DFT results

Al14Ga22N36 containing zinc as an impurity by HSE06 multiphonon capture (equal parabolas, linear coupling) plus radiative capture → log10 of the hole capture coefficient -5.58 cm³/s
ThPO (space group C2/m) by r2SCAN+rVV10 → net moment 0.00 μB per atom
TlAsSe2 (space group P1) by r2SCAN → volume 29.9 Å³ per atom [experimental value: TlAsSe2 (P21/c): volume = 27.29 Å³/atom (293 K, diffraction)]
MgPtAl (space group P4/nmm) by r2SCAN → volume 17.4 Å³ per atom
Ba2CuNiN2 (space group Pmmm), (100) surface, no spin by r2SCAN (remark: perhaps lowered by a distortion) → surface energy 0.64 J/m²
K2Pt7 (space group R-3m) by r2SCAN → volume 18.9 Å³ per atom
In recoil in GaAs under +2% strain by VASP (LDA) → displacement threshold 9.82 eV, least electron energy that displaces 376 keV, energy of the Frenkel pair 4.59 eV, barrier against return 0.286 eV
Cu: the Cu(111) surface with 1 O and 1 Si added, structure bc8a09 by our DFT code (PBEsol) → energy from the start -0.04 eV
Cs2BaNb2O7 (space group C2/m) by HSE06 → calculated least direct gap 3.89 eV
AlSb, doped with 10^19 cm⁻³ Ge, grown at 800 °C with anion share 0.5 by VASP (PBEsol with hybrid band edges) → log10 of the holes per cm³ 18.67, log10 of the solubility per cm³ 19.93, supersaturation -0.209 eV
Rb2SiF6:Mn⁴⁺ by our DFT code and PySCF (periodic CASCI) → ²E level 1.821 eV, Stokes shift of ⁴T2 0.430 eV, emission energy 1.821 eV
Sr in a 400 nm thick Ga20In16N36 layer doped to 4 × 10¹⁷ cm⁻³ by VASP (PBE+U) → level above the valence edge 0.7507 eV, log10 of the SRH lifetime -8.77 s, open-circuit voltage 1.30 V, solar efficiency 5.53 %
rutile FeO2 by r2SCAN+U → calculated band gap 1.24 eV
Li2GeF6 (space group P-31m) by r2SCAN+rVV10, averaged at 300 K → mean hole mass 12.55 mₑ
PtTe2 (space group P-3m1) by r2SCAN+D4 → calculated excess of a free layer's least direct gap over its band gap 0.55 eV, depth of a free layer's highest filled level below the vacuum's 4.87 eV, step in the vacuum level across a free layer 0.00 eV, calculated excess of a free layer's band gap over the crystal's 0.80 eV, net moment of a free layer 0 μB per nm²
AgI (space group P63/mmc) by r2SCAN+rVV10 → net moment 0.00 μB per atom
ZnSc2Ga2O7 (space group P63mc) by r2SCAN → net moment 0.00 μB per atom
L12 PdCu3 by PBE → density 9.58 g/cm³, energy above competing phases -21 meV/atom, cohesive energy 3.67 eV/atom, states at Fermi level 0.42 per eV per atom
Si: the Si(001) surface with 3 Cl added and 2 Si removed, structure d80712 by our DFT code (PBEsol) → energy from the start 0.05 eV
negatively charged NV center in cubic SiC strained by (+2%, +2%, +2%) with ¹³C and ²⁹Si abundances of 2.7% and 7% by r2SCAN broken-symmetry total energies → zero-spin state above the triplet 0.19 eV
NiCuZn (space group Imm2) by r2SCAN → density 8.97 g/cm³, energy above competing phases 56 meV/atom, cohesive energy 3.45 eV/atom, states at Fermi level 0.38 per eV per atom
TaPd2 (space group Immm), (010) surface by RPBE → adsorption energy of H by RPBE -0.46 eV, adsorption energy of CO by RPBE -1.23 eV, adsorption energy of H less that of CO by RPBE 0.77 eV
Sc2PCl2 (space group R-3m) by vdW-DF3-opt2 → density 3.06 g/cm³, energy above competing phases -53 meV/atom, states at Fermi level 0.29 per eV per atom
Ga2TeSe (space group P-3m1) by vdW-DF-cx → energy of formation -0.40 eV per atom
CuSc2PS2 (space group R3m) by r2SCAN → calculated band gap 0.25 eV
TlBaOBr (space group P21/m) by rev-vdW-DF2 → energy of formation -1.79 eV per atom
Si in Ge(001) under −3% strain exposed to Sb at Δμ_Sb = −0.04 eV by our DFT code (r2SCAN) → surface energy 0.279 J/m², clearing potential -0.783 eV, mean surface stress -0.117 N/m, distance to a phase boundary 0.74 eV, segregation energy 0.0558 eV
HfO2: monoclinic HfO2 with 1 Ti added, and 1 Hf and 1 O removed, structure 7486c0 by our DFT code (PBEsol) → energy from the start -0.45 eV
C5H3O4 (space group P21/c) by r2SCAN → electronic permittivity by r2SCAN 2.21
NaZnZr2F11 (space group C2/m) by r2SCAN → net moment 0.00 μB per atom
GaAs-based alloy (GaSb fraction: 50%, dopant: Cd, doping level: 10^16.4/cm³, growth temp.: 550 °C, anion share: 0.3) by VASP (PBEsol with hybrid band edges) (remark: an upper limit) → log10 of the compensating charge per cm³ 12
BaYCu4 (space group Pmma) by r2SCAN → volume 21.4 Å³ per atom